Computed values

We ran PBE+D3 on CrOCl (space group Pmmn) and found that its elastic constant C$_{33}$ is 27.2 GPa, its elastic constant C$_{44}$ is 11.5 GPa and its elastic constant C$_{66}$ is 43.9 GPa.

We ran PBE on rhombohedral Sb$_2$Te$_3$ and found that its elastic constant C$_{33}$ is 10.8 GPa, its elastic constant C$_{44}$ is 9.0 GPa and its elastic constant C$_{66}$ is 23.4 GPa.

We ran HSE06 on ZnCaOS (space group P6$_3$mc) and found that its a-axis lattice constant is 3.757 angstrom and its c is 11.421 angstrom. As measured, it has a = 3.757 Å (hexagonal).

When beta-YF$_3$ is calculated with LDA, the atomic volume is 11.3 Å3/atom. Measurements on YF3 (Pnma) find a volume of 11.96 Å³/atom (diffraction).

When cubic ScN is calculated with SCAN, the ΔE$_f$ is -2.20 eV atom⁻¹. As measured, it has a formation enthalpy of -67.5 kcal/mol.

We ran r²SCAN0 on rutile-type CrO$_2$ and found that its site-resolved spin magnetic moment of Cr is 1.82 μ_B.

We ran r²SCAN+rVV10 on strontium hexaferrite (Fe$_{12}$SrO$_{19}$) (remark: without LO-TO splitting) and found that its highest-frequency Γ mode without LO–TO splitting is 708 cm⁻¹. Experiment gives Fe12SrO19 (hexagonal M-type hexaferrite, P63/mmc) a highest zone-centre phonon of 734 cm⁻¹ (film, 300 K, Raman).

We ran PBE on HfAu (space group P4/nmm) and found that its atomic volume is 19.7 Å3/atom.

When Ga$_2$SrS$_4$ (space group Fddd) is calculated with optB86b-vdW, the atomic volume is 23.3 Å3/atom.

When HgBa$_2$S$_5$ (space group Pnma) is calculated with r²SCAN+rVV10, the crystal cohesive energy is 3.95 eV atom⁻¹.

We ran HSE06+D3 on chalcopyrite SnZnP$_2$ (space group I$\bar{4}$2d) and found that its compression modulus is 80 GPa. In experiments on it, the bulk modulus is 69.4 GPa (chalcopyrite, 298 K).

We ran MS2 on sylvanite (AuAgTe$_4$) (remark: the same as without the splitting, since it is a metal in MS2) and found that its maximum phonon frequency at Γ with the non-analytical term correction is 175 cm⁻¹.